Simulation summary

At the r²SCAN level, TiWS4 in P63/mmc shows a mean atomic volume of 19.4 Å³ per atom.

According to r2SCAN+rVV10, hexagonal Cu3P has a mean atomic volume of 12.1 Å³ per atom. When it is measured, the volume is 12.48 Å³/atom (diffraction).

At the r²SCAN level, Mo9Ge in P42/mmc shows a mean atomic volume of 15.6 Å³ per atom.

At the r²SCAN level, Mg3ZrO5 in P42/mmc shows a mean atomic volume of 12.3 Å³ per atom.

According to r²SCAN, InCu5Te4 in P1, triclinic has a mean atomic volume of 23.7 Å³ per atom.

According to r2SCAN+rVV10, Sc2Se3O9 in R3m, rhombohedral has a mean atomic volume of 15.4 Å³ per atom. When Sc2Se3O9 (P63/m) is measured, the volume is 15.68 Å³/atom (diffraction).

According to r²SCAN, NiCaLi2O3 in R3m, rhombohedral has a mean atomic volume of 9.8 Å³ per atom.

According to r²SCAN, Tl4O4C in P-1, triclinic has a mean atomic volume of 20.9 Å³ per atom.